Calculated properties

We ran GGA-PBEsol on Al<sub>4</sub>NP<sub>2</sub>As [Pmm2] (uniaxially strained by -0.5% along [001]) (remark: without LO-TO splitting) and found that its highest zone-center phonon is 513 cm⁻¹.

When CaAg2GaS4 [I-42m] is calculated with WC, the calculated band gap is 0.00 eV.

We ran r²SCAN on Al<sub>3</sub>NP<sub>2</sub> [P3m1] (-1% biaxial strain parallel to (0001)) and found that its energy relative to the unstrained cell is 2.439 meV/atom and its mean in-plane stress, positive in tension is -2.264 GPa.

When the titanium selenide TiSe<sub>2</sub> [I4<sub>1</sub>/amd] is calculated with GGA-PBEsol, the density of states within about 0.2 eV of the Fermi level is 0.436 states/eV per atom.

We ran r²SCAN on the manganese cobalt germanide Mn<sub>3</sub>Co<sub>4</sub>Ge [I4/mmm] (-0.8% biaxial strain parallel to (100)) and found that its lowest optical phonon at the zone centre (negative if imaginary) is 178.6 cm⁻¹.

When the Y-Pt-Ag compound Y<sub>2</sub>PtAg [Amm2] is calculated with SOGGA, the volume is 22.2 Å³ per atom.

In the lab, Zr2Ir (tetragonal CuAl2 type, I4/mcm) shows an electron–phonon coupling constant of 0.83 (by McMillan's formula, specific heat and Tc). When the Zr-Ir compound Zr<sub>2</sub>Ir [I4/mmm] is calculated with GGA-PBEsol (remark: doubtful), the electron-phonon coupling constant λ is 0.701.

We ran r²SCAN+rVV10 on the calcium cadmium zinc telluride CaCd<sub>2</sub>Zn<sub>2</sub>Te<sub>5</sub> [R3m] (uniaxially strained by +0.75% along [0001]) and found that its calculated smallest direct gap is 1.160 eV.

When the magnesium zinc oxide MgZnO<sub>2</sub> [R3m] (+2% biaxial strain parallel to (0001)) is calculated with PET-MAD-S 1.6 (machine-learned potential), the energy relative to the unstrained cell is 7.977 meV/atom and the mean in-plane stress, positive in tension is 5.192 GPa.

We ran r²SCAN on Be<sub>2</sub>Zn<sub>3</sub>CdSe<sub>2</sub>Te<sub>4</sub> [C2] (uniaxially strained by +2% along [100]) and found that its energy relative to the unstrained cell is 1.651 meV/atom and its uniaxial stress, positive in tension is 1.057 GPa.

When the W-Ir-Pt compound W<sub>2</sub>IrPt [P4/mmm] is calculated with LDA (remark: without LO-TO splitting), the highest zone-center phonon is 188 cm⁻¹.

When Al<sub>3</sub>GaP<sub>2</sub>As<sub>2</sub> [Pmm2] is calculated with GGA-PBEsol, the shear modulus (Hill average) is 43.62 GPa, the Young's modulus (Hill average) is 110.4 GPa, the Poisson's ratio (Hill average) is 0.266, the Vickers hardness (empirical estimate) is 6.586 GPa and the longitudinal speed of sound in a polycrystal is 6.266 km/s.

When the Cu-Au-In compound CuAu<sub>2</sub>In [P4/mmm] is calculated with LDA (remark: doubtful: it includes the strain energy of another functional's geometry), the formation energy is -0.10 eV per atom.

Measurements on SiC (P63mc) find a band gap of 3.2 eV (4H, 298 K). When 4H-SiC is calculated with r²SCAN0, the calculated band gap is 4.12 eV.

We ran HSE on the Zr-Nb-Mo compound ZrNb<sub>2</sub>Mo [P4/mmm] (remark: without LO-TO splitting) and found that its highest zone-center phonon is 233 cm⁻¹.

When the Zr-Ti-Cu-Ga compound ZrTi<sub>2</sub>CuGa<sub>2</sub> [I4/mmm] is calculated with GGA-PBEsol (remark: without LO-TO splitting), the highest zone-center phonon is 299 cm⁻¹.

We ran GGA-PBEsol on the hafnium tantalum vanadium carbide Hf<sub>2</sub>Ta<sub>3</sub>VC<sub>6</sub> [P-3m1] and found that its lowest optical phonon at the zone centre (negative if imaginary) is 78.71 cm⁻¹.

When PbTe (Fm-3m) is measured, the volume is 33.60 Å³/atom (diffraction). We ran r²SCAN on rock-salt PbTe [Fm-3m] and found that its volume is 34.9 Å³ per atom.

We ran GGA-PBEsol on the Sr-Zn-Bi compound Sr<sub>2</sub>ZnBi<sub>2</sub> [Cmc2<sub>1</sub>] and found that its highest zone-centre vibration of the computed cell is 152.0 cm⁻¹.

When the Ca-Li-Sc-In compound CaLiScIn [F-43m] is calculated with HSE12s+SOC, the volume is 24.9 Å³ per atom.

We ran MACE-MPA-0 (machine-learned potential) on the Zr-Cu-In compound ZrCuIn<sub>2</sub> [P4/mmm] (fixed ZrAgIn<sub>2</sub> cell) and found that its lowest optical phonon at the zone centre (negative if imaginary) is -33.98 cm⁻¹.

We ran r²SCAN+rVV10 on the Ag-Al compound AgAl<sub>4</sub> [R-3m] and found that its density of states within about 0.2 eV of the Fermi level is 0.322 states/eV per atom.

When the Ba-Ni compound BaNi [P6<sub>3</sub>/mmc] is calculated with r²SCAN+rVV10, the formation energy is 0.07 eV per atom.

When Cd<sub>2</sub>GeSe<sub>4</sub> [I-42m] (+2.4% biaxial strain parallel to (001)) is calculated with GGA-PBEsol, the calculated smallest direct gap is 1.385 eV.

We ran HISS+SOC on BiSbTe<sub>3</sub> [P2/m] (remark: doubtful: the k-points may have missed a band edge, or a crossing of bands) and found that its calculated band gap is 0.23 eV.

When the palladium tin telluride PdSnTe<sub>2</sub> [R-3m] is calculated with HSE, the volume is 25.1 Å³ per atom.

We ran vdW-DF-cx on the Nb-Pt-Ni compound NbPt<sub>2</sub>Ni [C2/m] and found that its density of states within about 0.4 eV of the Fermi level is 1.174 states/eV per atom and its largest spin moment on one atom is 0.000 μB.

We ran GGA-PBEsol on Sc2InGaO6 [P-3m1] and found that its electron effective mass is 0.29 electron masses.

When the bismuth gallium oxide BiGaO<sub>3</sub> [R-3] is calculated with SG4, the calculated band gap is 3.02 eV.

Measurements on Ta3AlC2 (P63/mmc) find a volume of 13.18 Å³/atom (293 K, diffraction). When Ta<sub>3</sub>AlC<sub>2</sub> MAX phase is calculated with PET-OMAD-S (machine-learned potential), the volume is 13.1 Å³ per atom.

When Zr2InN [R-3m] is calculated with r²SCAN+rVV10, the density of states within about 0.2 eV of the Fermi level is 0.440 states/eV per atom and the mean Fermi velocity is 3.956 10⁵ m/s.

We ran GGA-PBEsol on HfZr<sub>2</sub>GeO<sub>8</sub> [P2/m] and found that its shear modulus (Hill average) is 101.4 GPa, its Young's modulus (Hill average) is 263.5 GPa, its Poisson's ratio (Hill average) is 0.299, its longitudinal speed of sound in a polycrystal is 7.336 km/s and its transverse speed of sound in a polycrystal is 3.930 km/s.